{"formula": "Nb3Te2", "sg": "I4/mmm", "case": "-0.75% uniaxial deformation along [110]", "xc": "r2SCAN+D3(BJ)", "a-axis lattice constant [Å]": 3.480, "lattice constant c [Å]": 18.26, "density [g/cm^3]": 8.020, "mean nearest-neighbour distance [Å]": 2.865, "minimum first-shell coordination distance d_min of Nb [Å]": 2.862, "distance from Nb to its farthest first-shell neighbor [Å]": 3.020}
{"formula": "AlB2Mn2 MAB phase", "case": "parallel magnetic moments", "observed": "AlB2Mn2 (Cmmm): a = 2.922, b = 11.072, c = 2.897 Å (powder XRD, on the paper's own axes)", "xc": "DFT (PBEsol)", "a-axis lattice constant [Å]": 2.870, "lattice parameter b [Å]": 10.99, "lattice constant c [Å]": 2.796, "density [g/cm^3]": 5.966, "mean nearest-neighbour distance [Å]": 1.991}
{"formula": "Co12Mo2TaW", "sg": "P-6m2", "case": "biaxially strained by +2% in the (0001) plane", "xc": "DFT (r2SCAN)", "a-axis lattice constant [Å]": 5.176, "lattice constant c [Å]": 8.082, "density [g/cm^3]": 11.19, "mean nearest-neighbour distance [Å]": 2.491, "minimum first-shell coordination distance d_min of W [Å]": 2.529, "distance from W to its farthest first-shell neighbor [Å]": 2.588}
{"formula": "C3H9ISn", "sg": "P21/m", "case": "under 4.5 GPa pressure", "xc": "r2SCAN+D3(BJ)", "remark": "doubtful: the cells may differ in a second way, such as a distortion that only some of them made, so their differences needn't come from the stated change", "a-axis lattice constant [Å]": 6.054, "lattice parameter b [Å]": 7.368, "lattice constant c [Å]": 6.360, "minimum first-shell coordination distance d_min of I [Å]": 2.801, "distance from I to its farthest first-shell neighbor [Å]": 3.366}
{"formula": "CdCl6CsGa", "sg": "P312", "xc": "DFT (r2SCAN)", "a-axis lattice constant [Å]": 6.538, "lattice constant c [Å]": 7.799, "density [g/cm^3]": 3.036, "mean nearest-neighbour distance [Å]": 2.532}
{"formula": "GeHf2O8Zr", "sg": "I-42m", "xc": "DFT (r2SCAN)", "a-axis lattice constant [Å]": 4.983, "lattice constant c [Å]": 10.45, "density [g/cm^3]": 8.305, "mean nearest-neighbour distance [Å]": 1.936}
{"formula": "Cu2Te3Zr", "sg": "P21/m", "xc": "r2SCAN+D3(BJ)", "a-axis lattice constant [Å]": 7.556, "lattice parameter b [Å]": 3.981, "lattice constant c [Å]": 10.57, "density [g/cm^3]": 6.482, "mean nearest-neighbour distance [Å]": 2.644, "angle β between the conventional lattice vectors a and c [deg]": 104.4}
{"formula": "S2Sn3Te4", "sg": "P3m1", "case": "+3% uniaxial deformation along [11-20]", "xc": "rev-vdW-DF2", "a-axis lattice constant [Å]": 4.011, "lattice constant c [Å]": 18.12, "density [g/cm^3]": 6.035, "mean nearest-neighbour distance [Å]": 2.836, "minimum first-shell coordination distance d_min of Te [Å]": 2.920, "distance from Te to its farthest first-shell neighbor [Å]": 2.980}
{"formula": "alpha-CF4", "case": "under 6 GPa pressure", "observed": "CF4 (C2/c): a = 8.435, b = 4.32, c = 8.48 Å (diffraction, on the paper's own axes)", "xc": "HSE06+D3", "a-axis lattice constant [Å]": 7.843, "lattice parameter b [Å]": 3.849, "lattice constant c [Å]": 7.489, "density [g/cm^3]": 2.940, "mean nearest-neighbour distance [Å]": 1.321, "minimum first-shell coordination distance d_min of F [Å]": 1.320}
{"formula": "S2Se2Sn2Te2Ti", "sg": "C2/m", "xc": "r2SCAN+D3(BJ)", "a-axis lattice constant [Å]": 14.24, "lattice parameter b [Å]": 3.701, "lattice constant c [Å]": 9.482, "density [g/cm^3]": 5.297, "mean nearest-neighbour distance [Å]": 2.619, "angle β between the conventional lattice vectors a and c [deg]": 106.9}
{"formula": "B2Ga5InP8", "sg": "R3m", "case": "+1.6% uniaxial deformation along [0001]", "xc": "DFT (r2SCAN)", "a-axis lattice constant [Å]": 3.729, "lattice constant c [Å]": 75.35, "density [g/cm^3]": 4.023, "mean nearest-neighbour distance [Å]": 2.234, "minimum first-shell coordination distance d_min of B [Å]": 1.970, "distance from B to its farthest first-shell neighbor [Å]": 1.972}
{"formula": "AsO6SbSr", "sg": "P-31m", "xc": "DFT (r2SCAN)", "a-axis lattice constant [Å]": 5.081, "lattice constant c [Å]": 10.92, "density [g/cm^3]": 5.174, "mean nearest-neighbour distance [Å]": 1.990}